1. Ti$_{7}$Al$_{13}$ (P4/mmm, No. 123): r2SCAN bulk modulus 113 GPa
2. La$_{3}$BiO$_{6}$ (R$\bar{3}$, No. 148): r2SCAN bulk modulus 120 GPa
3. TaTeI$_{3}$ (C2/c, No. 15): HSE06 average volume per atom 41.8 Å³ per atom
4. (100) ZnIn$_{2}$GeP$_{4}$ surface (I$\bar{4}$2m, No. 121): r2SCAN+rVV10 surface energy per unit area 1.02 J/m2
5. BN (P6$_{3}$mc, No. 186): r2SCAN+rVV10 ΔH$_{f}$ -1.38 eV atom⁻¹ [measured: BN (P63/mmc): formation enthalpy = -250 kJ/mol (298 K, NIST-JANAF thermochemical tables)]
6. ScTiFe$_{4}$Ge$_{2}$ (P4/mmm, No. 123): r2SCAN shear modulus 42 GPa, Young's modulus of elasticity 113 GPa
7. Zr$_{3}$Tl$_{2}$B$_{4}$ (C2/m, No. 12): r2SCAN ΔH$_{f}$ -0.68 eV atom⁻¹
8. Ruddlesden-Popper Ca$_{3}$Ti$_{2}$O$_{7}$: HSE06 calculated band gap 4.09 eV [measured: band gap = 3.94 eV (single crystal, 300 K, optical absorption)]
9. Ca$_{7}$Cd$_{4}$Sb$_{4}$Te$_{5}$ (P$\bar{3}$m1, No. 164), neutral tellurium-site vacancy (V$_{Te}$), at the Te-rich extreme: r2SCAN+rVV10 formation energy 4.62 eV
10. Sc2Hf8Sn2N9 (P4/mmm): r2SCAN bulk modulus 183 GPa
11. K3CuGeSi3 (Pmn21): HSE06 calculated band gap 1.58 eV
12. Lu$_{12}$AuTa$_{3}$O$_{28}$ (P$\bar{1}$, No. 2): r2SCANh ΔH$_{f}$ -3.42 eV atom⁻¹
13. LiZr$_{3}$NiPt$_{2}$AlSn$_{2}$ (Imm2, No. 44), neutral nickel-site vacancy (V$_{Ni}$), at the Ni-rich extreme: PBEsol formation energy 2.72 eV
14. LiPdAl$_{2}$ (Fm$\bar{3}$m, No. 225): r2SCAN magnetization M 0.00 μB per atom
15. Bi3Al3W2Se13 (P312), (0001) surface: r2SCAN+rVV10 E$_{vac}$ − E$_{VBM}$ 4.36 eV
16. MgCoSi (Pnma, No. 62): r2SCAN magnetization M 0.00 μB per atom
17. CsPt$_{2}$Al$_{2}$ (R$\bar{3}$m, No. 166): r2SCAN+rVV10 ΔH$_{f}$ -0.46 eV atom⁻¹
18. LTT La$_{2}$NiO$_{4}$: HSE06 (on a learned potential's structures, which DFT didn't relax again where its forces were small, with any size correction from that potential's own relaxations, and in HSE06's lattice) HSE06 diffusion barrier for interstitial copper along the most favourable path 0.61 eV
19. TlLuCl$_{6}$ (R$\bar{3}$, No. 148): r2SCAN energy above the lowest-energy combination of other phases 50 meV/atom
20. Cu2GeS3 (Imm2): HSE06 magnetization M 0.00 μB per atom
21. KPt$_{2}$AgAu$_{2}$ (Cmmm, No. 65): r2SCAN magnetization M 0.00 μB per atom
22. Nb$_{6}$Si$_{5}$ (Ibam, No. 72): r2SCAN shear modulus 116 GPa, Young's modulus of elasticity 290 GPa
23. GeSi$_{2}$O$_{6}$ (C2/c, No. 15): r2SCAN ΔH$_{f}$ -2.58 eV atom⁻¹
24. (10$\bar{1}$7) YAgO$_{2}$ surface (R$\bar{3}$m, No. 166): r2SCAN surface energy per unit area 0.49 J/m2
25. MnGaO$_{3}$ (P$\bar{1}$, No. 2): r2SCAN magnetization M 0.00 μB per atom
26. PbLa$_{2}$Se$_{4}$ (I$\bar{4}$2d, No. 122): r2SCAN+rVV10 magnetization M 0.00 μB per atom
27. Sm$_{2}$RhCu (P2$_{1}$/m, No. 11): r2SCAN shear modulus 24 GPa, Young's modulus of elasticity 65 GPa
28. CeZr$_{3}$C$_{2}$N$_{2}$ (P2$_{1}$/m, No. 11): r2SCAN magnetization M 0.00 μB per atom
29. CdBe3Te4 (P-43m): r2SCAN bulk modulus 53 GPa
30. Ge$_{9}$Se$_{2}$ (P$\bar{3}$m1, No. 164): r2SCAN ε$_{elec}$ from r2SCAN 17.17
31. Cs$_{2}$NiC$_{2}$ (P$\bar{3}$m1, No. 164): r2SCAN+rVV10 ΔH$_{f}$ 0.07 eV atom⁻¹
32. LaYO3 (Ibca), (111) surface: r2SCAN E$_{vac}$ − E$_{VBM}$ 5.08 eV